Tl₂Ce₂MnSe₆ [C2/m] by r2SCAN+rVV10 => cell volume per atom 30.0 Å3/atom
PdPtAu [P3m1] by r2SCAN meta-GGA => cell volume per atom 15.9 Å3/atom
InSn₂Bi [I4̄2d] by r2SCAN+rVV10 => cell volume per atom 36.9 Å3/atom
ScNb₂Ga₂ [P4/mbm] by r2SCAN meta-GGA => cell volume per atom 17.6 Å3/atom
LaPd2Si2 [P4/nmm] by r2SCAN meta-GGA => cell volume per atom 18.4 Å3/atom
RbYbI₃ [Pnma] by r2SCAN+rVV10 => cell volume per atom 40.3 Å3/atom
YScMg [I4mm] by r2SCAN meta-GGA => cell volume per atom 26.9 Å3/atom
La₄NS₃ [I4/mmm] by r2SCAN meta-GGA => cell volume per atom 24.0 Å3/atom
IrPdCuSn [F4̄3m] by r2SCAN meta-GGA => cell volume per atom 15.1 Å3/atom
Mn₂CoGaC [P4/mmm] by r2SCAN meta-GGA => cell volume per atom 11.8 Å3/atom
RbKRuBr₆ [C2] by r2SCAN+rVV10 => cell volume per atom 36.7 Å3/atom
Nb₄Au₂CN [P3̄m1] by r2SCAN meta-GGA => cell volume per atom 14.9 Å3/atom
Ba₄AgI₂Br [P2/m] by r2SCAN+rVV10 => cell volume per atom 40.6 Å3/atom
Ba₂SbO₂Se₂ [I4/mmm] by r2SCAN meta-GGA => cell volume per atom 23.2 Å3/atom
KZnAsCl₆ [P312] by r2SCAN+rVV10 => cell volume per atom 26.8 Å3/atom
Sr₃MgGa₃ [Cmcm] by r2SCAN meta-GGA => cell volume per atom 29.6 Å3/atom
Sc8GeTe4Se3 [R-3m] by r2SCAN meta-GGA => cell volume per atom 22.9 Å3/atom
K4AuBr2Cl [P2/m] by r2SCAN+rVV10 => cell volume per atom 34.0 Å3/atom
CsBiCuCl₅ [C2/c] by r2SCAN+rVV10 => cell volume per atom 30.8 Å3/atom
NaSCN·2H₂O [P1̄] by r2SCAN+rVV10 => cell volume per atom 12.2 Å3/atom
FrPtTeO₆ [P312] by r2SCAN meta-GGA => cell volume per atom 18.4 Å3/atom
Cu₃AlSe₄ [I4̄2m] by r2SCAN meta-GGA => cell volume per atom 21.0 Å3/atom
CrPS₃ [Pnma] by r2SCAN+rVV10 => cell volume per atom 19.5 Å3/atom
LaIrSi [P6₃/mmc] by r2SCAN meta-GGA => cell volume per atom 21.9 Å3/atom [measured: LaIrSi (P213): volume 21.47 Å³/atom (diffraction)]
La₂OSe₂ [Ibam] by r2SCAN meta-GGA => cell volume per atom 24.5 Å3/atom
TlCuCdS₂ [P2/c] by r2SCAN+rVV10 => cell volume per atom 24.1 Å3/atom
KOsCl₂F₆ [Pmmn] by r2SCAN+rVV10 => cell volume per atom 21.4 Å3/atom
Mg14CrZn [P-6m2] by r2SCAN meta-GGA => cell volume per atom 21.4 Å3/atom
MgPd3 [I4/mmm] by r2SCAN meta-GGA => cell volume per atom 15.2 Å3/atom
Li2ZrSnSe4 [P2/m] by r2SCAN meta-GGA => cell volume per atom 22.4 Å3/atom
Ni₇Sn₈ [P2/m] by r2SCAN meta-GGA => cell volume per atom 17.0 Å3/atom
Sb3O4F [Cc] by r2SCAN meta-GGA => cell volume per atom 17.8 Å3/atom